Calculated properties

hexagonal VMoN₂ (P-6m2), neutral vacant vanadium site (Va_V), supercell size: 32 atoms, reference: pure elements | LDA (remark: doubtful: it includes the strain energy of another functional's geometry) | defect formation energy: 3.91 eV
tetragonal Ge₂SiN₄ (I-42d), indium dopant on a germanium site (In_Ge), 1/8 substitution | PBEsol | M_tot per cell: 1 μ_B | maximum local spin moment: 0.101 μ_B
cubic Si₇Ge (P-43m) | PBE | G_H: 60.32 GPa | VRH-averaged elastic modulus E: 146.4 GPa | ΔE_mix vs. Fd-3m Si and Fd-3m Ge: 9.554 meV per atom | Poisson's ratio from the Hill-averaged bulk and shear moduli: 0.214 | Vickers hardness (empirical model): 9.108 GPa | polycrystalline P-wave velocity: 7.869 km s⁻¹
trigonal Ga₂TeSe (P3m1) | LDA (remark: doubtful: the gap is so narrow that the bands may be inverted) | orientationally averaged effective hole mass (harmonic average): 0.163 m_e
orthorhombic tetralithium silicate (Li₄SiO₄) (Cmcm) | rigid-ion Morse (force field) | G_H: 44.23 GPa | VRH-averaged elastic modulus E: 118.2 GPa | max. Γ phonon freq. (computed cell): 911.5 cm⁻¹ | Poisson's ratio from the Hill-averaged bulk and shear moduli: 0.336 | polycrystalline P-wave velocity: 8.643 km s⁻¹ | transverse acoustic velocity v_T in polycrystalline form: 4.297 km s⁻¹ [lab value: Li4SiO4 (P21/m): Young's modulus 138 GPa (ceramic), Poisson's ratio 0.24 (polycrystal, 293 K, 10% porosity)]
Ti₂CSn MAX phase, neutral vacant titanium site (Vac_Ti), supercell size: 32 atoms, reference: pure elements | LAK (remark: doubtful: it includes the strain energy of another functional's geometry) | defect formation energy: 3.53 eV
zinc blende ZnTe | PBE | volume: 29.5 A^3/atom [lab value: volume 28.22 Å³/atom (diffraction)]
WMo, thin (010)-oriented layer, approximately 9 Å thick, {110} in cubic notation | LDA | average DOS within approximately ±0.2 eV of the Fermi level: 0.828 states/eV per atom
LaMnAs (P4/nmm), (100) surface, 4.0 Å film | PBEsol | surface energy per unit area: 1.18 J m⁻²
Ta4N5 (I4/m), (001) surface, 8.5 Å film | PBE | average DOS within approximately ±0.2 eV of the Fermi level: 0.359 states/eV per atom
Fe3Co2, (0001) film, about 8 Å thick ({111} on the underlying cubic axes) | PBEsol | computed electronic band gap: 0.00 eV
cubic In₃GaP₄ (P-43m) | GW (G0W0@PBE) | computed electronic band gap: 1.09 eV [lab value: In0.75Ga0.25P (P63mc): band gap 1.6 eV (nanostructure, 10 K, photoluminescence assigned to band-to-band emission)]
Sn₃SSe₅, free-standing 2D crystal | vdW-DF2 (remark: doubtful) | ionization energy: 6.25 eV
lautite (CuAsS) (Pnma), (100) slab, 5.7 Å slab | PBE | computed electronic band gap: 0.18 eV
monoclinic ScAlN₂ (Cm) | PBEsol | cell parameter a: 5.937 Å | lattice parameter b: 10.25 Å | c-axis lattice parameter: 4.653 Å | mass density: 3.516 g/cm^3 | average nearest-neighbor distance: 1.940 Å | angle β between the conventional lattice vectors a and c: 90.05 °
trigonal Mg₂Cd₂Se₃Te (P3m1) | RPBE (remark: doubtful: it includes the strain energy of another functional's geometry) | formation enthalpy: -0.85 eV/atom